When CeCrTaO$_{6}$ (Cm, monoclinic) is calculated with DFT (PBE), the formation energy is -2.77 eV/atom.
We ran r2SCAN+rVV10 on ZnSi$_{4}$P$_{4}$Br$_{2}$ (P$\bar{3}$m1, trigonal) and found that its mean atomic volume is 21.7 A^3/atom.
When SrAlBO$_{4}$ (P6$_{3}$, hexagonal) is calculated with HSE06 hybrid DFT, the calculated E$_{g}$ is 5.98 eV.
When Ba$_{2}$MgGe$_{2}$ (P4/mbm, tetragonal) is calculated with DFT (PBE), the mean atomic volume is 31.4 A^3/atom.
When ZrSi (phase not stated) is measured, the formation enthalpy is -154.9 kJ/mol. When beta-ZrSi (Cmcm) is calculated with r2SCAN meta-GGA, the formation energy is -0.98 eV/atom.
In experiments on Cs2TeI6 (Fm-3m), the optical gap is 1.52 eV (optical). When Cs$_{2}$TeI$_{6}$ (P$\bar{3}$m1, trigonal) is calculated with HSE06 hybrid DFT, the calculated E$_{g}$ is 1.90 eV.
We ran GW (G0W0 from r2SCAN) on ZnSi$_{2}$S$_{5}$ (C222, orthorhombic) and found that its calculated E$_{g}$ is 4.49 eV.
When Ba2AuIrO6 (I4/m) is calculated with r2SCAN meta-GGA, the largest local moment is 0.82 μB, the J$_{s}$ is 0.00 T and the ferromagnetic stabilization energy relative to the lowest competing magnetic order is -22 meV per magnetic atom.
When Li$_{3}$BaCuSe$_{3}$ (Pmm2, orthorhombic) is calculated with r2SCAN+rVV10, the ρ is 4.72 g/cm^3, the energy above the convex hull of competing phases is 28 meV atom⁻¹ and the cohesive energy E$_{c}$ is 3.82 eV/atom.
We ran r2SCAN+rVV10 on CsInI₂ (R3̄m) and found that its net magnetic moment μ is 0.00 μ_B/atom.
In experiments on CsMnBr3 (P63/mmc), the density is 4.34 g/cm³ (CsNiCl3 type, X-ray density). When CsMnBr$_{3}$ (P6$_{3}$/mmc, hexagonal) is calculated with r2SCAN+U+rVV10, the ρ is 4.42 g/cm^3 and the energy above the convex hull of competing phases is -33 meV atom⁻¹.
When LiIr$_{2}$Sn (Fm$\bar{3}$m, cubic) is calculated with r2SCAN meta-GGA, the ρ is 14.47 g/cm^3, the cohesive energy E$_{c}$ is 5.07 eV/atom and the D(E$_{F}$) is 0.24 per eV per atom.
We ran PBE0 on KMg(CO$_{3}$)(HCO$_{3}$) (P1, triclinic) and found that its calculated E$_{g}$ is 6.72 eV.
In the lab, LaIr2Si2 (I4/mmm) shows a volume of 17.18 Å³/atom (diffraction). We ran r2SCAN meta-GGA on ThCr2Si2-type LaIr$_{2}$Si$_{2}$ and found that its mean atomic volume is 18.1 A^3/atom.
We ran HSE06 hybrid DFT on Ca$_{2}$Ge$_{3}$O$_{8}$ (R$\bar{3}$m, rhombohedral) and found that its net magnetic moment μ is 0.00 μ_B/atom.
When MgHf$_{3}$ReRh$_{3}$ (R3m, rhombohedral) is calculated with DFT (PBE), the net magnetic moment μ is 0.00 μ_B/atom.